{"formula": "AgMnSe2", "sg": "P3m1", "xc": "DFT (r2SCAN)", "ΔHf [eV atom⁻¹]": -0.50}
{"formula": "Ta3V2W4", "sg": "P-3m1, #164", "xc": "DFT (r2SCAN)", "ΔHf [eV atom⁻¹]": -0.03}
{"formula": "beta-plutonium sesquioxide", "xc": "r2SCAN+U", "ΔHf [eV atom⁻¹]": -3.47, "observed": "formation enthalpy = -402.7 kcal/mol (hexagonal, integrated partial molar heats, corrected to 298 K, solution calorimetry of oxygen)"}
{"formula": "Tl3AgTe2", "sg": "P21/c, #14", "xc": "r2SCAN+rVV10", "ΔHf [eV atom⁻¹]": -0.29, "observed": "formation enthalpy = -147.3 kJ/mol (298 K, EMF)"}
{"formula": "Fe3O2(O2)3", "sg": "R-3m", "xc": "r2SCAN+U", "ΔHf [eV atom⁻¹]": -0.90}
{"formula": "Sr3PdAu2", "sg": "Cmmm, #65", "xc": "DFT (r2SCAN)", "ΔHf [eV atom⁻¹]": -0.70}
{"formula": "Co2AgAl3", "sg": "P4/mmm, #123", "xc": "DFT (r2SCAN)", "ΔHf [eV atom⁻¹]": -0.36}
{"formula": "ScCu2", "sg": "I4/mmm, #139", "xc": "DFT (r2SCAN)", "ΔHf [eV atom⁻¹]": -0.24}